DFT results

crystal  space group  case  method  remark  calculated minimum direct band gap [eV]  lab value
ZrGeTe₄  No. 36  cell and ions relaxed in r2SCAN+rVV10  HISS  -  1.06  -
VPbO₃Cl  No. 62  -  r2SCAN0  -  4.43  band gap 2.25 eV (powder, diffuse reflectance)
wurtzite AlN  No. 186  -  r2SCANh  -  5.67  band gap 6.2 eV (2H, 300 K)
CdTmCsTe₃  No. 63  -  optB88-vdW  4f levels left out  1.50  band gap 2.01 eV (orthorhombic)
T′-CuNd₂O₄  No. 139  cell and ions relaxed in r2SCAN+U  HISS  4f levels left out  3.77  -
Zn₂CaP₂  No. 164  -  HSEsol  -  1.88  -
VAlTe₂O₈  No. 14  -  RPBE  it relaxed far from the starting structure  3.00  band gap 2.9 eV (UV-vis diffuse reflectance)
BeLi₂F₄  No. 148  -  HSE06  -  9.99  -
NaBO₂  No. 167  -  vdW-DF2  -  4.06  -
antifluorite Na₂Te  -  cell and ions relaxed in r2SCAN+rVV10  evGW0  -  4.24  -
orthorhombic SiP  Cmc21  -  vdW-DF-cx  -  1.25  band gap 1.71 eV
Co₂ZnO₄  No. 227  -  PBE0  -  4.84  Co2ZnO4 (Fd-3m): optical gap 2.26 eV (film, optical transmission)
Rb2AgVS4  Fddd  on the r2SCAN+rVV10 structure  HSE06  -  2.48  -
α-Cr₂O₃  -  cell and ions relaxed in r2SCAN+U  HSE06  -  4.56  Cr2O3 (corundum, R-3c): smallest direct gap 3.2 eV (film, 300 K, UV-Vis-IR absorption)
rock-salt CaSe  -  cell and ions relaxed in r2SCAN+rVV10  evGW0  -  5.25  smallest direct gap 4.9 eV (NaCl structure, 2 K, at X)
Pb₄B₂O₁₀S  No. 14  at the r2SCAN geometry  DD-r2SCANH with spin-orbit coupling  -  5.14  band gap 4.03 eV (monoclinic)
CuSO4  Pnma  -  HSEsol  -  3.86  -
filled skutterudite CeFe4P12  Im-3  on the r2SCAN structure  HSE06 with spin-orbit coupling  -  1.43  band gap 0.13 eV (filled skutterudite, single crystal, fit to activated behaviour)
wurtz-kesterite SnZnLi₂Se₄  -  -  PBE0  -  3.27  band gap 2.0 eV (powder, diffuse reflectance)
cubanite (Fe₂CuS₃)  No. 62  -  rVV10  -  0.25  -
α-CaB₄O₇  -  -  PBE0  -  8.26  -
InBa₃S₄Cl  No. 140  cell and ions relaxed in r2SCAN+rVV10  PBE0  -  4.70  -
MnGeP₂  No. 122  at the r2SCAN geometry  LC-ωPBE  -  6.78  -
Mn₂BaAs₂  No. 139  -  PBE0  -  2.04  -
hemimorphite (Zn₄Si₂O₇(OH)₂·H₂O)  -  -  r²SCAN  -  4.03  -
rock-salt YbS  Fm-3m  -  HSE06+D3  -  0.96  -
AsI₃  No. 148  -  PBE0  -  3.90  -
defect chalcopyrite Ga₂ZnS₄  -  -  vdW-DF3-opt2  -  2.22  -
NaB₃O₅  No. 14  -  r2SCANh  -  6.87  -
NaScSe₂O₆  No. 62  at the r2SCAN geometry  PBE0  -  6.20  optical gap 5.5 eV (298 K, UV-vis diffuse reflectance)
β-SrCN₂  No. 166  -  r2SCAN0  -  6.23  -
MgCs₂Ge₃Se₈  No. 19  -  r2SCANh  -  2.60  band gap 2.04 eV (orthorhombic)